Simulation summary

With G0W0@PBE, we obtain for orthorhombic CsPbBr3 in Pnma (structure from r2SCAN with the rVV10 vdW correction) a calculated lowest direct bandgap of 3.44 eV.
With G0W0@r2SCAN, plus r2SCAN's shift by spin-orbit coupling, we obtain for Ba3Bi2TeO9 in P-3c1 (single point on the r2SCAN geometry) a calculated lowest direct bandgap of 2.92 eV.
Calculations on Ti3O5(OH)2 in C2/m with r2SCAN+D4 yield a calculated lowest direct bandgap of 3.61 eV. As measured, Ti3O5(OH)2 (layered trititanate, C2/m) has a band gap of 3.65 eV (nanostructure, UV-vis diffuse reflectance).
With HSE06+D3, we obtain for perovskite NaOsO3 a calculated lowest direct bandgap of 1.77 eV. Experimentally, it has a band gap of 0.1 eV (extrapolated to 0 K, by optical conductivity).
With r2SCAN0, we obtain for K2CrO4 (potassium chromium oxide) in Pnma a calculated lowest direct bandgap of 5.73 eV.
With G0W0@HSE06, we obtain for RuIn3 in P42/mnm (on the r2SCAN structure) a calculated lowest direct bandgap of 1.01 eV.
Calculations on cubic Cs2SnBr6 (structure from r2SCAN with the rVV10 vdW correction) with QSGW yield a calculated lowest direct bandgap of 4.37 eV.
Calculations on monoclinic CuF2 in P21/c with revPBE+D3 yield a calculated lowest direct bandgap of 0.87 eV.
With DD-r2SCANH with spin-orbit coupling, we obtain for SrBi2O6 in P-31m (on the r2SCAN structure) a calculated lowest direct bandgap of 3.87 eV.
With G0W0@r2SCAN, plus r2SCAN's shift by spin-orbit coupling, we obtain for KAsSe2 in Cc (structure from r2SCAN with the rVV10 vdW correction) a calculated lowest direct bandgap of 2.87 eV.
Calculations on NaLuS2 (sodium lutetium sulfide) in R-3m (single point on the r2SCAN geometry) with G0W0@HSE06 yield a calculated lowest direct bandgap of 5.24 eV.
With G0W0@HSE06, we obtain for NaH3Se2O6 in P21/c (single point on the r2SCAN geometry) a calculated lowest direct bandgap of 7.94 eV. In experiments on it, the optical gap is 4.9 eV (single crystal, 298 K, approximate value, optical absorption edge).
With DD-RSH-CAM with spin-orbit coupling, we obtain for K3Nb2AsSe11 in Cc (on the r2SCAN+rVV10 structure) a calculated lowest direct bandgap of 2.27 eV.
Calculations on low-temperature GeS2 in Fdd2 with DFT (PBE) (remark: it relaxed far from the starting structure) yield a calculated lowest direct bandgap of 2.29 eV.
Calculations on cadmoselite (CdSe) (structure from r2SCAN with the rVV10 vdW correction) with PBEsol-1/2 yield a calculated lowest direct bandgap of 2.01 eV. As measured, CdSe (P63mc) has a band gap of 1.7 eV (hexagonal).
With G0W0@r2SCAN, we obtain for ilmenite NaBiO3 in R-3 (on the r2SCAN structure) a calculated lowest direct bandgap of 3.18 eV.
Calculations on galenobismutite (PbBi2S4) with r2SCANh (remark: it relaxed far from the starting structure) yield a calculated lowest direct bandgap of 1.87 eV.
With B3LYP, we obtain for Tl2TeBr6 in P4/mnc (structure from r2SCAN with the rVV10 vdW correction) a calculated lowest direct bandgap of 3.25 eV. In the lab, it shows an optical gap of 2.06 eV (optical).
Calculations on zircon-type YbPO4 with r2SCAN0 yield a calculated lowest direct bandgap of 6.66 eV.
With LAK, we obtain for 1T-TiS2 a calculated lowest direct bandgap of 0.85 eV.
Calculations on LBO (LiB3O5) (single point on the r2SCAN geometry) with r2SCANh yield a calculated lowest direct bandgap of 8.08 eV. Experiment gives it a band gap of 7.75 eV (298 K, direct).
Calculations on CsCdAuS2 (cesium cadmium gold sulfide) in Cmme with HSEsol yield a calculated lowest direct bandgap of 3.29 eV.
With r2SCAN0, we obtain for CsLu7Se11 (cesium lutetium selenide) in Cmce (structure from r2SCAN with the rVV10 vdW correction) a calculated lowest direct bandgap of 3.30 eV.
With r2SCANh, we obtain for Pr2Te4O11 in C2/c (remark: 4f levels left out) a calculated lowest direct bandgap of 4.81 eV.
Calculations on hexagonal LaBr3 with RPBE (remark: it relaxed far from the starting structure) yield a calculated lowest direct bandgap of 3.41 eV. Experimentally, it has an optical gap of 5.4 eV (10 K, synchrotron luminescence excitation spectra).
Calculations on MnGeP2 in I-42d (on the r2SCAN structure) with G0W0@HSE06 yield a calculated lowest direct bandgap of 2.52 eV.
With revPBE+D3, we obtain for argyrodite Ag8GeS6 a calculated lowest direct bandgap of 0.60 eV. In experiments on it, the band gap is 1.39 eV (single crystal, photocurrent quantum yield spectra).
With PBE+D3, we obtain for TbMnO3 (terbium manganese oxide) in Pnma (remark: 4f levels left out) a calculated lowest direct bandgap of 0.70 eV. When it is measured, the smallest direct gap is 1.7 eV (single crystal, 295 K, ellipsometry).
Calculations on CsIO3 in R3m (single point on the r2SCAN geometry) with DD-RSH-CAM with spin-orbit coupling yield a calculated lowest direct bandgap of 5.72 eV. In experiments on it, the band gap is 4.2 eV (powder).
With HISS, we obtain for marcasite FeTe2 in Pnnm (single point on the r2SCAN geometry) a calculated lowest direct bandgap of 1.80 eV.
With PBE0, we obtain for chalcopyrite ZnSnAs2 (structure from r2SCAN with the rVV10 vdW correction) a calculated lowest direct bandgap of 1.31 eV. When it is measured, the band gap is 0.7 eV (polycrystal, thermal gap from Arrhenius slope of high-temperature conductivity).
Calculations on Pb2Nb2O3(SeO3)4 in C2/c with HSE06 hybrid DFT yield a calculated lowest direct bandgap of 4.04 eV.